Simulation summary

monoclinic Pt3Cu2S4 (P2_1/c, no. 14)
functional: DFT-HSE06
calculated band gap E_g: 0.88 eV

KAsO2 (Ibam)
functional: DD-r2SCANH with spin-orbit coupling
calculated band gap E_g: 6.34 eV

rhombohedral Ti3MnS6 (R-3, no. 148)
functional: r2SCAN+rVV10
calculated band gap E_g: 0.00 eV

orthorhombic chromium selenide bromide (CrSeBr) (Pmmn, no. 59)
functional: r2SCAN+rVV10
calculated band gap E_g: 0.51 eV

tetragonal thorium nitride bromide (ThNBr) (P4/nmm, no. 129)
functional: HSE06+D3
calculated band gap E_g: 3.52 eV

rhombohedral ordered Mg0.5Cd0.5Te (R3m, no. 160)
functional: TASK
calculated band gap E_g: 2.73 eV

Be3P2 (I-42d)
functional: DFT-HSE06
calculated band gap E_g: 1.40 eV

K2MgCl4 (I4/mmm)
functional: DD-r2SCANH
calculated band gap E_g: 8.63 eV

rhombohedral Tl3AsS3 (R3m, no. 160)
functional: DFT-HSE06
calculated band gap E_g: 1.50 eV

orthorhombic CaRbCs2Cl5 (Pmc2_1, no. 26), NM calculation
functional: r2SCAN+rVV10
calculated band gap E_g: 5.22 eV

tetragonal Li7NH4 (I4/mmm, no. 139)
functional: DFT-r2SCAN
calculated band gap E_g: 2.34 eV

triclinic Cu3Si2S6 (P1, no. 1), NM calculation
functional: DFT-PBE
calculated band gap E_g: 0.00 eV

orthorhombic AcLaSeS2 (Pnma, no. 62)
functional: DFT-HSE06
calculated band gap E_g: 1.73 eV

amakinite (ferrous hydroxide)
functional: DFT-PBE
calculated band gap E_g: 0.33 eV

Ta3Ni3BP2 (P-6)
functional: DFT-r2SCAN
calculated band gap E_g: 0.00 eV

tetragonal PdNa2H4 (P4/mmm, no. 123)
functional: DD-r2SCANH with spin-orbit coupling
calculated band gap E_g: 2.08 eV

tetragonal GaSrBO4 (I-4, no. 82)
functional: DFT-r2SCAN
calculated band gap E_g: 4.88 eV

tetragonal Be2B2O3 (I4_1/amd, no. 141)
functional: DFT-HSE06
calculated band gap E_g: 0.58 eV

NiCN2 (P63/mmc)
functional: DFT-PBE
calculated band gap E_g: 0.73 eV

MnFe2O4 (Cmcm)
functional: DFT-HSE06
calculated band gap E_g: 2.03 eV
expt.: MnFe2O4 (Fd-3m): band gap = 1.5 eV (nanostructure, 6 nm, diffuse reflectance)

tetragonal IrCsO4 (I4_1/amd, no. 141)
functional: DFT-HSE06
calculated band gap E_g: 1.74 eV

Sr2CrNbO6 (Fm-3m)
functional: DFT-PBE
calculated band gap E_g: 0.69 eV
expt.: band gap = 2.36 eV (diffuse reflectance)

tetragonal ordered Sr0.5Ca0.5MgSi (P4mm, no. 99)
functional: DFT-r2SCAN
calculated band gap E_g: 0.00 eV

monoclinic ordered Zn2NI0.5Br0.5 (P2_1, no. 4)
functional: DFT-PBE
calculated band gap E_g: 1.85 eV